{"formula": "Ga4 Nb3 O16 Ta1", "sg": "C2", "case": "-2.4% uniaxial strain along [001]", "xc": "PET-OMat-S+D3(BJ) (machine-learned potential)", "volume [Å^3/atom]": 10.8}
{"formula": "Co1 Ir4 Ru3", "sg": "Amm2", "xc": "SevenNet-l3i5 (machine-learned potential)", "Voigt–Reuss–Hill shear modulus [GPa]": 117.1, "isotropic Young's modulus in the Voigt–Reuss–Hill (VRH) scheme [GPa]": 313.7, "ν_VRH": 0.340, "longitudinal sound speed in the polycrystalline material [km s⁻¹]": 5.345, "transverse acoustic velocity v_T in polycrystalline form [km s⁻¹]": 2.635, "elastic-constant Debye temperature T_D [K]": 366.1}
{"formula": "RhAs (rhodium monoarsenide)", "sg": "P63/mmc", "xc": "LDA", "volume [Å^3/atom]": 15.6, "observed": "RhAs (Pnma): volume = 15.09 Å³/atom (diffraction)"}
{"formula": "Al3 La2 Pd4 Si1", "sg": "P-4m2", "xc": "PBEsol+DMFT", "calculated energy gap [eV]": 0.00}
{"formula": "Mo1 Nb2 Se8 W1", "sg": "Pmm2", "case": "+1.5% uniaxial strain along [100]", "xc": "r2SCAN+D3(BJ)", "cell parameter a [Å]": 3.430, "unit cell dimension b [Å]": 12.89, "c lattice constant [Å]": 5.826, "density [g/cc]": 7.074, "average nearest-neighbor distance [Å]": 2.558, "minimum first-shell distance around Nb [Å]": 2.576}
{"formula": "Al4 Co1 Hf2", "sg": "Cm", "case": "on the lattice of Ti2CoAl4", "xc": "r2SCAN+rVV10", "calculated energy gap [eV]": 0.00}
{"formula": "Pd1 Ta4", "sg": "I4/m", "case": "at 2.5 GPa", "xc": "HSE06", "calculated energy gap [eV]": 0.00}
{"formula": "As2 Bi1 Y3", "sg": "P-3m1", "xc": "PET-OMat-S (machine-learned potential)", "volume [Å^3/atom]": 26.9}
{"formula": "CS2 (carbon disulfide)", "sg": "Pbcn", "xc": "HSE12s", "remark": "doubtful", "electron effective mass [m₀]": 1.49}
{"formula": "Ta2FeCu", "sg": "P4/mmm", "case": "on the lattice of Hf2FeCu", "xc": "PBEsol", "transverse acoustic velocity v_T in polycrystalline form [km s⁻¹]": 1.574, "elastic-constant Debye temperature T_D [K]": 212.0}
{"formula": "Co2 Ni1 Pd1 Pt2", "sg": "P4mm", "xc": "AM05", "calculated energy gap [eV]": 0.00}
{"formula": "In1 Te4 Ti2", "sg": "P2/m", "xc": "SG4", "remark": "doubtful", "density of electronic states g(E) within roughly 0.2 eV on either side of the Fermi level [states/eV per atom]": 0.707}
{"formula": "Ag1 Au1 Pd2 W2", "sg": "Imma", "case": "at 8 GPa", "xc": "r2SCAN", "density of electronic states g(E) within roughly 0.4 eV on either side of the Fermi level [states/eV per atom]": 0.418}
{"formula": "NiLi2CuO4", "sg": "P2/m", "xc": "PBEsol", "remark": "doubtful", "volume [Å^3/atom]": 8.5}
{"formula": "Cu1 Ga1 O1 S1", "sg": "P21/c", "xc": "HLE16", "optical transition energy (median) [eV]": 7.227}
{"formula": "Fe5 Mn2 Pd1", "sg": "Imm2", "xc": "PBEsol", "remark": "not the ground state", "net magnetization [μB per atom]": 0.43}
{"formula": "Ca2 O4 Pt1", "sg": "Cmmm", "case": "at 12 GPa", "xc": "r2SCAN", "volume [Å^3/atom]": 13.2}
{"formula": "h-ditungsten trinitride", "case": "+3.6% uniaxial strain along [0001]", "xc": "optB86b-vdW", "calculated energy gap [eV]": 0.00}
{"formula": "As1 Ga8 P3 Sb4", "sg": "C2", "xc": "LAK", "hole eff. mass (directional harmonic avg.) [m₀]": 0.180}
{"formula": "Cd1 Ge1 Rb2 Se4", "sg": "I-4", "xc": "GW (G₀W₀@r2SCAN)", "absorption edge at α = 10 μm⁻¹ [eV]": 3.631, "spectral reflectance at 589 nm [%]": 15.23, "n(589 nm)": 2.280, "extinction coefficient k at 589 nm": 0.000, "n(193 nm)": 2.506, "extinction coefficient k at 193 nm": 1.270}
{"formula": "TiNi2Al5", "sg": "P2/m", "xc": "PBEsol", "wavenumber of the lowest-lying optical phonon at the Brillouin zone centre (negative if imaginary) [cm-1]": -38.70}
{"formula": "Ca1 Ga3 Li1", "sg": "I-4m2", "xc": "rSCAN", "density of electronic states g(E) within roughly 0.2 eV on either side of the Fermi level [states/eV per atom]": 0.329}
{"formula": "F6 Ge1 K1 Rb1", "sg": "P312", "xc": "r2SCAN", "C33 [GPa]": 16.76, "C44 [GPa]": 10.05, "ν_VRH": 0.322, "longitudinal sound speed in the polycrystalline material [km s⁻¹]": 3.260, "transverse acoustic velocity v_T in polycrystalline form [km s⁻¹]": 1.671, "elastic-constant Debye temperature T_D [K]": 209.2}
{"formula": "Ga2PAs", "sg": "Cm", "case": "+2% biaxial strain in the (010) plane", "xc": "r2SCAN", "wavenumber of the lowest-lying optical phonon at the Brillouin zone centre (negative if imaginary) [cm-1]": 71.81}
{"formula": "Nb1 Ti3 Zn8", "sg": "P3m1", "xc": "r2SCAN", "density of electronic states g(E) within roughly 0.4 eV on either side of the Fermi level [states/eV per atom]": 0.526, "spin polarization near the Fermi level [%]": -22.40, "max. atomic spin moment m_s [μ_B]": 1.069}
{"formula": "Ir3 Mn1 Sc2", "sg": "P-3m1", "xc": "PET-OMat-S (machine-learned potential)", "C44 [GPa]": 70.68, "ν_VRH": 0.296, "longitudinal sound speed in the polycrystalline material [km s⁻¹]": 4.662, "transverse acoustic velocity v_T in polycrystalline form [km s⁻¹]": 2.510, "elastic-constant Debye temperature T_D [K]": 331.7}
{"formula": "MnF6", "sg": "R-3", "xc": "PBEsol+SOC", "max. atomic spin moment m_s [μ_B]": 1.002, "maximum absolute m_orb over all atomic sites [μ_B]": 0.066}
{"formula": "Ba6 S1 Se4", "sg": "C2/m", "case": "-2% biaxial strain in the (100) plane", "xc": "r2SCAN", "cell parameter a [Å]": 8.202, "unit cell dimension b [Å]": 13.69, "c lattice constant [Å]": 7.936, "density [g/cc]": 4.621, "average nearest-neighbor distance [Å]": 3.239, "minimum first-shell distance around S [Å]": 3.207}
{"formula": "Al1 Mn1", "sg": "P4/mmm", "case": "+1.2% biaxial strain in the (001) plane", "xc": "r2SCAN", "remark": "not the ground state", "net magnetization [μB per atom]": 0.00}
{"formula": "Cu1 H6 Pb1 Ti1", "sg": "F-43m", "xc": "PBEsol", "density of electronic states g(E) within roughly 0.2 eV on either side of the Fermi level [states/eV per atom]": 0.427, "spin polarization near the Fermi level [%]": 63.94, "max. atomic spin moment m_s [μ_B]": 0.381}
{"formula": "Ge2 Ni3 Zr1", "sg": "P63/mmc", "xc": "LDA", "remark": "doubtful: it includes the strain energy of another functional's geometry", "heat of formation [eV atom⁻¹]": -0.59}
{"formula": "Hf1 Li4 Sc5", "sg": "P4/mmm", "xc": "HSE06", "calculated energy gap [eV]": 0.00}